We ran PBE on Pt<sub>3</sub>TiSi<sub>4</sub> (Pm) (at 6 GPa) and found that its a is 5.538 Å, its b-axis lattice constant is 3.515 Å, its c-axis lattice parameter is 6.150 Å, its density ρ is 10.34 g cm⁻³, its mean nearest-neighbor separation is 2.446 Å and its shortest Pt–neighbor distance in the first coordination shell is 2.405 Å.
We ran optB88-vdW on KCo2Zn9 (P6/mmm) and found that its density of states within about 0.4 eV of the Fermi energy is 0.547 states/eV per atom.
We ran PBE+D4 on gallium antimonide (+2.4% biaxial strain in the (110) plane) (remark: doubtful: the pseudopotential, basis or grid may have caused an error; without LO-TO splitting) and found that its highest optical phonon frequency at Γ is 218 1/cm. In the lab, unstrained GaSb (zinc blende, F-43m) shows a highest zone-centre phonon of 225.6 cm⁻¹ (Raman scattering).
We ran PBEsol on TiSiC2 (P3m1) and found that its softest optical mode frequency at q = 0 (negative if unstable) is 86.67 1/cm.
We ran rVV10 on Pt<sub>3</sub>PbS<sub>4</sub>Se<sub>4</sub> (P2/m) and found that its average Pb-site bond length (6 nearest neighbors) is 2.806 Å.
We ran HSE06@PBE on MgZnO2 (P-4m2) (-0.75% biaxial strain in the (001) plane) and found that its computed bandgap energy is 3.60 eV. When MgZnO2 (alloy, P63mc) is measured, the band gap is 4.5 eV (film).
We ran r2SCAN on titanium orthosilicate (F-43m) and found that its computed bandgap energy is 4.48 eV.
We ran LDA+U on HgZnOSe (P3m1) and found that its density of states within about 0.2 eV of the Fermi energy is 0.320 states/eV per atom and its average band velocity magnitude at E<sub>F</sub> is 2.774 10⁵ m/s.
When CuRh<sub>4</sub>Ta<sub>2</sub>Ti<sub>3</sub> (P4mm) is calculated with PBEsol, the average volume per atom is 14.7 Å³/atom.
We ran PET-OMat-S (machine-learned potential) on MoIrO<sub>5</sub> (Amm2) (remark: without LO-TO splitting) and found that its highest optical phonon frequency at Γ is 830 1/cm.
We ran r2SCAN on NaCl-type cesium bromide (-1.5% biaxial strain in the (001) plane) and found that its softest optical mode frequency at q = 0 (negative if unstable) is 70.85 1/cm.
We ran PET-MAD-S 1.6 (machine-learned potential) on MoW<sub>2</sub>O<sub>9</sub> (Cmmm) and found that its Voigt–Reuss–Hill shear modulus is 110.7 GPa and its Hill-averaged Young's modulus is 272.0 GPa.
We ran PBE on CoPdB<sub>2</sub> (Pmn2<sub>1</sub>) (on the lattice of FeCoB2) and found that its density of states within about 0.2 eV of the Fermi energy is 0.548 states/eV per atom.
When SiPdGe (P4/nmm) is calculated with PET-OMAD-S (machine-learned potential), the average volume per atom is 15.9 Å³/atom.
We ran PBE on Al<sub>2</sub>Cu<sub>3</sub>Ni<sub>3</sub> (R-3m) and found that its ΔE<sub>f</sub> is -0.28 eV atom⁻¹.
We ran r2SCAN on Sn<sub>2</sub>ScKO<sub>6</sub> (Amm2) and found that its density ρ is 5.219 g cm⁻³, its mean nearest-neighbor separation is 2.094 Å, its a is 8.048 Å, its b-axis lattice constant is 5.641 Å, its c-axis lattice parameter is 5.851 Å and its average Sn-site bond length (6 nearest neighbors) is 2.049 Å.
We ran PBE on Al<sub>2</sub>Co<sub>3</sub>Ti (P-3m1) and found that its average volume per atom is 12.0 Å³/atom.
When Pt<sub>3</sub>S<sub>2</sub>Se<sub>4</sub> (P-3m1) is calculated with PBE+D3(BJ) (remark: doubtful), the density of states within about 0.2 eV of the Fermi energy is 0.190 states/eV per atom.
When ordered AlAs<sub>0.5</sub>Sb<sub>0.5</sub> (P3m1) is calculated with PBE, the harmonic mean of the directional hole effective masses is 0.253 m0.
When Ge<sub>2</sub>N<sub>2</sub>O (Cmc2<sub>1</sub>) is calculated with PET-OMat-S (machine-learned potential), the average volume per atom is 14.3 Å³/atom. In the lab, it shows a volume of 13.68 Å³/atom (diffraction).
When GeGa<sub>2</sub>Te<sub>4</sub> (R-3m) (on the lattice of GeIn2Te4) is calculated with PBEsol, the density of states within about 0.2 eV of the Fermi energy is 0.633 states/eV per atom.
When CoRh (Cmmm) is calculated with LDA, the density ρ is 11.05 g cm⁻³, the mean nearest-neighbor separation is 2.489 Å, the a is 2.628 Å, the b-axis lattice constant is 4.378 Å, the c-axis lattice parameter is 4.229 Å and the average Co-site bond length (14 nearest neighbors) is 2.686 Å.
We ran PBEsol on Al<sub>8</sub>Mn<sub>4</sub>Lu (I4/mmm) (at 4 GPa) and found that its a is 8.606 Å, its c-axis lattice parameter is 4.842 Å, its density ρ is 5.654 g cm⁻³, its mean nearest-neighbor separation is 2.532 Å, its shortest Al–neighbor distance in the first coordination shell is 2.486 Å and its maximum first-shell bond length around aluminum is 3.102 Å.
When ordered MoS<sub>0.5</sub>SeTe<sub>0.5</sub> (P3m1) is calculated with PBE+D3(BJ), the average volume per atom is 20.0 Å³/atom.
We ran rigid-ion Morse (force field) on ordered Ge<sub>0.5</sub>Si<sub>0.5</sub>O<sub>2</sub> (Cmmm) (+2.4% uniaxial strain along [001]) and found that its strain energy is 6.175 meV/atom and its tension-positive uniaxial stress is 9.073 GPa.
We ran PBE+D3(BJ) on ordered In<sub>0.25</sub>Ga<sub>0.75</sub>Se<sub>0.5</sub>S<sub>0.5</sub> (P3m1) and found that its computed bandgap energy is 0.98 eV.
When TaW (Cmmm) (-3.6% biaxial strain in the (100) plane) is calculated with r2SCAN, the density of states within about 0.2 eV of the Fermi energy is 0.623 states/eV per atom and the average band velocity magnitude at E<sub>F</sub> is 7.281 10⁵ m/s.
We ran MACE-MPA-0 (machine-learned potential) on TiYO<sub>3</sub> (Pm-3m) and found that its softest optical mode frequency at q = 0 (negative if unstable) is -137.6 1/cm.
We ran HSE06@PBE on Zr<sub>2</sub>BiKO<sub>6</sub> (P4/mmm) and found that its computed bandgap energy is 3.55 eV.
We ran PBE+D3 on Hg<sub>4</sub>PbS<sub>5</sub> (Imm2) and found that its computed bandgap energy is 0.69 eV.
We ran PET-OMat-S (machine-learned potential) on ordered Mn<sub>3</sub>Ga<sub>0.5</sub>Al<sub>0.5</sub> (Cmmm) and found that its ΔE<sub>f</sub> is -0.12 eV atom⁻¹.
We ran PBE on B2 cobalt aluminide and found that its B<sub>0</sub> is 179 GPa. As measured, it has a bulk modulus of 162 GPa.